crystal	symmetry	method	volume [Å³ per atom]	observed
La$_2$YScO$_6$	P3m1	PBEsol	14.0	-
Ru	Fm-3m	LDA	13.1	Ru (P63/mmc): volume 13.57 Å³/atom (diffraction)